DFT results

Crystal & Symmetry & Case & measured & Theory & Remark & Result \\
\hline
orthorhombic MgGeN2 & Pna21 & C substituting for N (site 1 of 2), 1 in 16 & - & PBEsol & - & net spin magnetisation per cell 1 Bohr magnetons; max. atomic spin moment ms 0.377 Bohr magnetons \\
LaZr3Si4 & Pm & Nb substituting for Zr (site 2 of 3), under -0.75% of biaxial strain in the (001) plane (on the ordered crystal's own axes), 16.7% Nb & - & LDA & - & DOS within ~0.4 eV of EF 0.426 states/eV per atom \\
Ga5N2P2As & R3m & (11-20) surface, 7.2 Å film & - & PBE & - & valence band maximum below the vacuum level 5.21 eV \\
InAlO3 & R3m, rhombohedral & neutral missing In atom, 35-atom cell, from the pure elements & - & PET-OMat-S (machine-learned potential) & - & ΔEf 7.47 eV \\
(11-20)-oriented tantalum monophosphide surface & P-6m2, hexagonal & 16.4 Å film & bulk TaP (I41md): band gap = 0 eV (metallic, no gap) & RPBE & - & computed energy band gap 0.00 eV \\
(11-20)-oriented ordered In0.5Ga0.5P0.5As0.5 surface & R3m, rhombohedral & 10.4 Å film & - & r2SCAN+D3(BJ) & - & computed smallest direct gap 1.399 eV \\
1T-tin(IV) selenide & P-3m1, trigonal & atomically thin sheet, 4 layers & - & vdW-DF-cx & - & energy of cleavage 0.33 J m⁻² \\
titanium & - & (0001) slab, about 9 Å thick, with Ta for the outermost Ti & - & PBEsol & - & DOS within ~0.2 eV of EF 1.743 states/eV per atom \\
Ta3Nb2VC3 & P3m1 & Ti substituting for Nb (site 1 of 2), 1 in 8 & - & MACE-MPA-0 (machine-learned potential) & - & substitutional energy -0.32 eV \\
SrAu2As2 & P4/nmm, tetragonal & - & - & PET-OMAD-S (machine-learned potential) & - & E_form -0.51 eV/atom \\
BaPbZrSnO6 & Pmm2, orthorhombic & - & - & r²SCAN & - & effective mass of electrons 0.48 m_0 \\
(100)-oriented ordered Mg0.5Zn0.5O surface & Pmn2_1, orthorhombic & 9.8 Å film & - & PET-MAD-S 1.6 (machine-learned potential) & - & surface energy 1.35 J m⁻² \\
(010)-oriented ordered Ga0.8Al0.2As surface & Cm, monoclinic & 4.1 Å film & - & PBE & - & surface energy 0.47 J m⁻² \\
TaC & - & (001) film, about 11 Å thick, with V for the outermost Ta & - & PBEsol & - & E_vac − EF 4.46 eV \\
(110)-oriented zinc-blende gallium(III) nitride surface & - & 8.1 Å film & - & WC & doubtful: it includes the strain energy of another functional's geometry & surface energy 2.02 J m⁻² \\
ordered PbS0.5Se0.5 & P4/mmm, tetragonal & - & - & LDA & - & lattice constant a 4.212 angstrom; unit cell dimension c 5.953 angstrom \\